Computed values

Ag8SiS6 in #33 by RPBE (remark: it relaxed far from the starting structure) → atomic volume 22.0 Å^3/atom; vs experimental value: volume = 19.59 Å³/atom (diffraction)
thallium(I) telluride (Tl2Te) in #15 by PBE → atomic volume 36.2 Å^3/atom; vs experimental value: volume = 32.68 Å³/atom (293 K, diffraction)
NH6AsO4 in I-42d by PBEsol → atomic volume 9.5 Å^3/atom; vs experimental value: volume = 9.53 Å³/atom (diffraction)
rock-salt ThC in Fm-3m by vdW-DF-cx → atomic volume 18.7 Å^3/atom
NaAsSe2 in Pbca by vdW-DF2 → atomic volume 29.0 Å^3/atom; vs experimental value: volume = 26.13 Å³/atom (diffraction)
CaGa2O4 in Pna21 by PBEsol → atomic volume 13.0 Å^3/atom; vs experimental value: volume = 12.69 Å³/atom (diffraction)
full-Heusler TiRu2Ge by AM05 → atomic volume 13.5 Å^3/atom
monoclinic aluminum molybdate by r²SCAN+rVV10 → atomic volume 14.5 Å^3/atom
geversite (platinum diantimonide) by r²SCANh → atomic volume 22.6 Å^3/atom; vs experimental value: volume = 22.28 Å³/atom (diffraction)
MnP-type platinum silicide by vdW-DF3-opt2 → atomic volume 15.2 Å^3/atom; vs experimental value: volume = 14.95 Å³/atom (diffraction)
A15 vanadium-gallium by AM05 → atomic volume 13.1 Å^3/atom
hexagonal lanthanum oxide in #164 by SCAN → atomic volume 16.3 Å^3/atom; vs experimental value: La2O3 (Ia-3): volume = 18.62 Å³/atom (diffraction)
α-tungsten carbide by LDA → atomic volume 10.1 Å^3/atom; vs experimental value: volume = 10.38 Å³/atom (diffraction)
Mn5Si3-type Zr5Si3 by PET-OMATPES (a learned potential that was trained on r²SCAN), at its own relaxed structure and not DFT's → atomic volume 19.2 Å^3/atom; vs experimental value: volume = 18.71 Å³/atom (diffraction)
intermetallic Fe2MnGa in #225 by optB86b-vdW → atomic volume 11.2 Å^3/atom
rubidium titanyl arsenate (RbTiO(AsO4)) in #33 by r²SCAN+D4 → atomic volume 14.8 Å^3/atom; vs experimental value: volume = 14.78 Å³/atom (10 K, diffraction)
D0a Ni3Nb by r²SCANh → atomic volume 11.9 Å^3/atom; vs experimental value: volume = 12.32 Å³/atom (diffraction)
zircon-type dysprosium vanadate by revTPSS → atomic volume 13.4 Å^3/atom; vs experimental value: volume = 13.34 Å³/atom (diffraction)
beta-ferrous sulfate by r²SCAN+D3 (remark: D3 may have made this false) → atomic volume 11.6 Å^3/atom; vs experimental value: volume = 11.81 Å³/atom (293 K, diffraction)
iron germanide Fe2Ge3 in #116 by PBE+D3 → atomic volume 13.3 Å^3/atom
CsCeCdSe3 in Cmcm by PBE → atomic volume 34.9 Å^3/atom; vs experimental value: volume = 32.91 Å³/atom (153 K, diffraction)
tetragonal spinel lithium zinc niobate by HSE06 → atomic volume 11.1 Å^3/atom; vs experimental value: volume = 11.07 Å³/atom (293 K, diffraction)
cubic cadmium indium sulfide by LDA → atomic volume 22.2 Å^3/atom; vs experimental value: volume = 22.48 Å³/atom (diffraction)
B2 AlIr in #221 by optB86b-vdW → atomic volume 13.5 Å^3/atom